Simulation summary

Compound	Symmetry	System	Functional	Remark	Result	measured
Ti2FeS2Se2	C2/m, No. 12	under 10 GPa pressure	r2SCAN+rVV10	-	electronic DOS in a window of about ±0.2 eV centered on the Fermi energy 0.444 states/eV per atom	-
Pt3PdSe3Te	Pm, No. 6	-	MACE-MPA-0 (machine-learned potential)	-	VRH shear modulus G 18.70 GPa; Young's modulus (Voigt–Reuss–Hill average) 52.32 GPa	-
TaAlO4	Cm, No. 8	Cm configuration, 50% heteroatomic pairs	HSE03	doubtful: it includes the strain energy of another functional's geometry	energy relative to the Cmc21 ordering -41.15 meV/atom	-
TiLaO2Se	P4/mmm, No. 123	-	DFT-LDA	-	formation energy from the elements -2.52 eV atom⁻¹	-
B1 InSb	-	+1.5% equibiaxial strain in (001)	r²SCAN	-	V/N 28.9 Å³ per atom	unstrained InSb (F-43m): volume = 33.85 Å³/atom (diffraction)
VTaLi2O6	R3, No. 146	-	TPSS	doubtful: it includes the strain energy of another functional's geometry	formation energy from the elements -2.48 eV atom⁻¹	-
GeCSe4	C2/m, No. 12	under 3 GPa pressure	GGA-PBEsol	-	a 10.61 angstrom; unit cell dimension b 6.145 angstrom; c lattice constant 8.144 angstrom; crystallographic density Dx 5.013 g cm⁻³; average nearest-neighbour interatomic distance 2.033 angstrom; distance from selenium to the closest atom in its first coordination shell 1.827 angstrom	-
MoTiTe4	P-3m1, No. 164	-2% equibiaxial strain in (0001)	rev-vdW-DF2	-	a 3.550 angstrom; c lattice constant 28.11 angstrom; crystallographic density Dx 7.082 g cm⁻³; average nearest-neighbour interatomic distance 2.746 angstrom; distance from molybdenum to the closest atom in its first coordination shell 2.734 angstrom; first-shell Mo bond distance (max.) 2.734 angstrom	-
ZnGeHf2P4	I-4, No. 82	-	PET-MAD-S 1.6 (machine-learned potential)	-	VRH shear modulus G 12.10 GPa; Young's modulus (Voigt–Reuss–Hill average) 34.14 GPa; single-crystal elastic constant C11 80.76 GPa; single-crystal elastic constant C12 58.45 GPa; single-crystal elastic constant C13 55.93 GPa; single-crystal elastic constant C33 74.59 GPa	-
ordered InSe0.5S0.5	Pm, No. 6	+2.4% equibiaxial strain in (001)	CHGNet 0.3.0+D3(BJ) (machine-learned potential)	-	V/N 27.2 Å³ per atom	-
orthorhombic CaBr2	-	-	r²SCAN	-	mh* (harmonic average over directions) 0.984 m₀	-
CuCaP	P6_3/mmc, No. 194	-	GGA-PBE	doubtful: it includes the strain energy of another functional's geometry	formation energy from the elements -0.86 eV atom⁻¹	-